{"formula": "Zr2VSe6", "case": "neutral vanadium-on-Zr antisite in a sheet, 36-atom cell, chemical potentials of the pure elements", "xc": "r²SCAN", "defect formation energy [eV]": 2.27}
{"formula": "half-Heusler TaIrGe", "case": "Ru substituting for Ir, 1 out of 8", "xc": "HSE06", "calculated widest gap near the Fermi level [eV]": 1.386, "calculated gap between filled and empty levels [eV]": 0.000, "experiment": "undoped TaIrGe (cubic half-Heusler (LiAlSi-type), F-43m): band gap = 1.64 eV (ceramic, 300 K, UV-vis diffuse reflectance)"}
{"formula": "Ir2PtGe4", "sg": "C2/m", "xc": "r²SCAN", "lattice constant a [Å]": 12.14, "lattice constant b [Å]": 3.655, "lattice constant c [Å]": 6.199, "density [g/cm³]": 11.52, "mean distance to the nearest neighbour [Å]": 2.419, "β of the conventional cell [°]": 114.2}
{"formula": "BaAl2Te4", "sg": "P4/nbm", "case": "(100) face, film 12.7 angstroms in thickness", "xc": "HISS", "electron affinity [eV]": 3.35}